Simulation summary

| compound | symmetry | functional | volume per atom [Å³ per atom] | expt. |
|---|---|---|---|---|
| L12 ScIn3 | - | r2SCAN | 22.6 | volume 22.18 Å³/atom (diffraction) |
| Nb4MoSn2Si | I4/mcm | r2SCAN | 17.7 | - |
| Ag20Au15Ga | Pmm2, No. 25 | r2SCAN | 17.3 | - |
| Tm2AlTe | Cmcm, No. 63 | r2SCAN+rVV10 | 25.7 | - |